Crystal; Symmetry; Case; Method; Remark; Maximum zone-center phonon frequency (no LO-TO splitting) [cm^-1]; observed
NiAs-type SnIr; -; at 1.5 GPa; HSE06; without LO-TO splitting; 178; -
tetragonal GaAuNi2; P4/mmm; -; HSE12s; without LO-TO splitting; 239; -
monoclinic AgAuK2S2; C2/m; -; PBEsol; without LO-TO splitting; 356; -
Hf2Au3Rh; P4mm; -; MACE-MPA-0 (machine-learned potential); without LO-TO splitting; 168; -
orthorhombic W3Mo; Immm; +2% (010) biaxial strain, out-of-plane dimension fixed; HSE06; without LO-TO splitting; 250; -
monoclinic LiNa3Cs2AsP; Pm; -; LDA; without LO-TO splitting; 308; -
tetragonal ZnInY4; P4/mmm; -; SevenNet-0 (machine-learned potential); without LO-TO splitting; 130; -
cubic GaN; -; +2.4% (110) biaxial strain; r2SCAN; without LO-TO splitting; 529; unstrained GaN (F-43m): highest zone-centre phonon 552 cm⁻¹